Formula	Space group	Case	Functional	Remark	Result	measured
SbInS2Te	Imm2, no. 44	-	DFT-PBE	-	lowest zone-center optical phonon frequency (negative if imaginary) -139.4 cm^-1	-
Bi5Sb3	R3m, no. 160	under 4.5 GPa pressure	r2SCAN+rVV10	-	mean atomic volume 30.9 A^3/atom	-
PbTiO2S	P4mm, no. 99	-	DFT-r2SCAN	-	hole effective mass mh* harmonically averaged over directions 0.517 m0	-
La2Ru3Pt3B4	P6/mmm, no. 191	-	DFT-PBE	doubtful: it includes the strain energy of another functional's geometry	formation energy -0.48 eV atom⁻¹	-
Mg2Zn3O5	Imm2	+1% biaxial strain in the (010) plane, other dimensions held	MACE-MPA-0+D3(BJ) (machine-learned potential)	-	energy relative to the unstrained structure 2.267 meV per atom; half-trace of the in-plane stress tensor (compression negative) 2.939 GPa	-
half-Heusler YNiBi	-	-	DFT-r2SCAN	-	polycrystalline Poisson's ratio ν (Hill average) 0.242; longitudinal sound velocity vl (polycrystalline) 4.264 km s⁻¹; shear sound speed (polycrystalline) 2.488 km s⁻¹; Debye temperature from elastic constants 291.6 K	-
Sn3GeTe4	R3m, no. 160	under uniaxial strain of -3.6% in the [11-20] direction	revPBE	doubtful: the gap is so narrow that the bands may be crossed or inverted	calculated smallest valence-to-conduction band gap at the same k-point 0.134 eV	-
Zn2PBr	-	2D sheet, uniaxial ε = +0.75% along the shortest lattice translation	HSE06@PBE	-	calculated smallest valence-to-conduction band gap at the same k-point 1.207 eV	-
SbI3	P-31m, no. 162	-	DFT-HSE06	-	calculated smallest valence-to-conduction band gap at the same k-point 2.243 eV	SbI3 (R-3): band gap 2.3 eV
In6P5As	Pm	-	DFT-PBEsol	-	lattice constant a 7.239 angstrom; unit-cell parameter b 4.184 angstrom; unit-cell parameter c 10.24 angstrom; calculated density 4.920 g/cm3; average nearest-neighbor distance 2.550 angstrom; conventional-cell β 90.04 degrees	-
LuYAg6	R-3m, no. 166	-	DFT-PBEsol	-	mean atomic volume 19.2 A^3/atom	-
PdPtNi2Si4	Pm, no. 6	under uniaxial strain of +1.5% in the [010] direction	DFT-r2SCAN	-	longest Si bond length in the first coordination shell 2.726 angstrom; mean strain normal to the load axis -0.579 %	-
BiSbSeTe2	-	2D sheet	HSE06@PBE	-	calculated smallest valence-to-conduction band gap at the same k-point 1.424 eV	-
tetragonal SrRuO3	I4/mcm, no. 140	biaxially strained by -3% in the (001) plane, cell otherwise fixed	MACE-MPA-0 (machine-learned potential)	-	energy relative to the unstrained structure 26.04 meV per atom; half-trace of the in-plane stress tensor (compression negative) -11.98 GPa	-
β-tin Ge	I4_1/amd, no. 141	-	DFT (LDA)	-	mean atomic volume 17.9 A^3/atom	Ge (Fd-3m): volume 22.63 Å³/atom (298 K, diffraction)
Na2GaAlO4	P-3m1, no. 164	-	SevenNet-l3i5 (machine-learned potential)	without LO-TO splitting	maximum zone-center phonon frequency (no LO-TO splitting) 670 cm^-1	-